DFT results

DFT (PBEsol) run on berlinite (AlPO4), uniaxially strained by +3% along [11-20] finished: ⟨ε⊥⟩ = -0.414 %
SevenNet-0 (machine-learned potential) run on HfWO4 (P4/mmm) finished: min. optical phonon freq. at Γ (imag. as negative) = -54.84 cm^-1
GFN1-xTB (tight binding) run on Ru9Pt intermetallic (P-6m2, hexagonal) finished: V/N = 14.6 Å^3/atom
DFT (PBE) run on ordered Si2.5Ge0.5C2 (R3m, rhombohedral), at 7.5 GPa finished: V/N = 11.6 Å^3/atom
PBE+D3(BJ) run on La3Sn4 (Cmcm), -2.25% uniaxial strain along [010], other dimensions held finished: calculated energy gap = 0.00 eV
GFN1-xTB (tight binding) run on Nb1 S1 Se1 (P-6m2, hexagonal), +1.5% equibiaxial strain in (0001) finished: V/N = 16.7 Å^3/atom
SevenNet-l3i5 (machine-learned potential) run on ordered PbZnS0.5Se1.5 (Pm, monoclinic) (remark: without LO-TO splitting) finished: highest-frequency Γ mode without LO–TO splitting = 268 cm^-1
DFT (PBEsol) run on Sr2HfTiO6 (P4/mmm), -3% uniaxial strain along [100] (remark: doubtful) finished: reciprocal of the direction-averaged inverse hole effective mass = 1.207 m0
DFT (PBE) run on CoNi4Si10 (I4/mmm), -0.5% biaxial strain in the (001) plane finished: V/N = 13.2 Å^3/atom
DFT-LDA run on TiZrN2 (P-6m2) finished: V/N = 10.4 Å^3/atom
DFT (PBE) run on L12 TiCo3 (Pm-3m) (remark: doubtful) finished: spin polarisation near the Fermi level = -64.84 %
DFT (PBEsol) run on lanthanum antimonide LaSb2 (Cmce, orthorhombic), +2.4% biaxial (001) strain at constant perpendicular cell length finished: half-trace of the in-plane stress tensor (compression negative) = 3.369 GPa
PET-OMat-S (machine-learned potential) run on Au3Zn intermetallic (Pm-3m, cubic), same cell size and shape as Au3Cd (remark: without LO-TO splitting) finished: highest-frequency Γ mode without LO–TO splitting = 106 cm^-1
DFT (PBEsol) run on Ag3CuCo2Sn2 intermetallic (Amm2, orthorhombic) finished: formation energy = 0.18 eV atom⁻¹
DFT-LDA run on 1T-CrTe2 finished: magnetic moment = 0.79 Bohr magnetons per atom [measured: saturation moment per atom 0.7 μB (magnetisation)]
PBE+rVV10L run on ordered Ba0.5Sr0.5Hf0.5Ti0.5O3 (Pmmm, orthorhombic) finished: calculated energy gap = 2.37 eV